| crystal | symmetry | functional | atomic volume [A^3/atom] | observed |
|---|---|---|---|---|
| ordered Cd0.5Hg0.5O | R-3m, #166 | DFT (LDA) | 15.7 | Cd0.5Hg0.5O (C2/m): volume = 15.04 Å³/atom (diffraction) |
| Zn4Ag | Immm, #71 | PET-MAD-S 1.6 (machine-learned potential) | 14.9 | - |
| MgSr6Ba2 | Immm, #71 | PET-MAD-S 1.6 (machine-learned potential) | 52.9 | - |
| CuCdGaS3 | Cm | r2SCAN+D4 | 20.4 | - |